- trigonal SrSiTeO$_6$ (P312, trigonal): r2SCAN volume 12.8 Å³ per atom
- orthorhombic MnCo$_2$Ga$_8$ (Cmmm, orthorhombic): r2SCAN bulk modulus 91 GPa
- PdB12S11O54 (P1): r2SCAN+rVV10 net moment 0.00 μB per atom
- beta-dialuminium titanium pentaoxide (Cmcm, orthorhombic), N dopant on an O site (NO): r2SCAN, against HSE06's band edges defect's donor level, below the conduction-band bottom 2.50 eV, defect's acceptor level, above the valence-band top 2.25 eV, defect's deepest level, from the nearer band edge 2.25 eV
- tetragonal RuBe$_3$ (I4/mmm, tetragonal): r2SCAN bulk modulus 189 GPa
- orthorhombic Y$_{11}$Ir$_4$Tl$_9$ (1 1 0) (Cmmm, orthorhombic): r2SCAN surface energy 0.94 J/m²
- NbAs (I41md), (103) surface: PBEsol surface energy 2.15 J/m²
- monoclinic Sn$_5$Se$_7$ (1 0 1) (C2/m, monoclinic): PBEsol surface energy 0.21 J/m²
- triclinic Li$_4$Ag$_7$Cd (P-1, triclinic): r2SCAN net moment 0.00 μB per atom
- MgBeTe2 (I-42d): r2SCAN volume 27.8 Å³ per atom
- hexagonal LaPd$_6$Si$_4$ (P-6m2, hexagonal): r2SCAN shear modulus 53 GPa, Young's modulus 144 GPa
- monoclinic CdAl$_4$O$_7$ (C2/c, monoclinic): HSE06 calculated band gap 4.92 eV
- monoclinic TiVMoTe$_4$ (Cm, monoclinic): r2SCAN volume 24.4 Å³ per atom
- Sm2Pd2Cd (P4/mbm): r2SCAN+rVV10 density 9.27 g/cm³, energy above competing phases -13 meV/atom, states at Fermi level 0.63 per eV per atom
- monoclinic potassium ammonozincate (K$_2$Zn(NH$_2$)$_4$) (P2$_1$/c, monoclinic): HSE06 calculated band gap 3.72 eV
- MnRhAl2 (P4/mmm), neutral Mn vacancy, Mn-rich: r2SCAN defect formation energy 1.16 eV
- GdFe2Ge2 (I4/mmm), neutral Fe vacancy, Fe-rich: r2SCAN defect formation energy 1.02 eV
- tetragonal MgAl$_2$Po$_4$ (I-4, tetragonal): r2SCAN+rVV10 density 6.21 g/cm³, energy above competing phases -12 meV/atom, cohesive energy 3.14 eV/atom
- tetragonal In$_2$TeS$_4$ (I4/m, tetragonal): r2SCAN binding energy of a hydrogen-like donor 20.4 meV, orbital radius of a hydrogen-like donor 22.2 Å, static permittivity that screens a point charge 15.9
- alpha-sodium vanadium trioxide: DD-RSH-CAM calculated band gap 7.15 eV [experimental value: band gap 3.1 eV (powder, 295 K, diffuse reflectance)]
- orthorhombic FeCo$_5$ (Cmmm, orthorhombic): r2SCAN largest atomic moment 2.95 μB, magnetisation 2.09 T, size of the spin polarisation at Fermi level 56 %, lead of parallel spins over the best other order 155 meV per magnetic atom
- Sc2MgO (R-3m): PBEsol shear modulus 42 GPa, Young's modulus 108 GPa
- orthorhombic ZnGeAsP (I2$_1$2$_1$2$_1$, orthorhombic): r2SCAN density 4.78 g/cm³, energy above competing phases 7 meV/atom, cohesive energy 3.15 eV/atom
- Sc2Mo (Cmcm): r2SCAN largest atomic moment 0.87 μB, magnetisation 0.00 T, size of the spin polarisation at Fermi level 0.00 %, lead of parallel spins over the best other order -16 meV per magnetic atom